{"formula": "Hf2Ge", "sg": "I4/mcm", "case": "(100) surface, 9.8 Å film", "xc": "HSE06 hybrid DFT", "calculated E_g [eV]": 0.00, "measured": "bulk Hf2Ge (I4/mcm): band gap 0 eV (metallic, no gap)"}